Computed values

Compound & Symmetry & System & Functional & Result & experiment \\
\hline
gallium cobalt fluoride (GaCoF6) & R-3, rhombohedral & - & HSE06 & magnetization M 0.50 μB/atom & - \\
ordered Sr0.25Ca1.75Ni & P1, triclinic & (100) biaxial strain, ε = +3% & HSE06 & density of states within about 0.4 eV of the Fermi energy 0.570 states/eV per atom; elastic strain energy 6.939 meV per atom; mean in-plane stress (negative in compression) 1.130 GPa & - \\
Sc4PtZnAlGa & R3m & - & PET-OMat-S (machine-learned potential) & atomic volume 18.9 Å3/atom & - \\
gamma-InSe & R3m & - & r2SCAN+D3(BJ) & bulk modulus 27 GPa & bulk modulus 24 GPa (3-layer polytype, single crystal, single-crystal X-ray diffraction under pressure) \\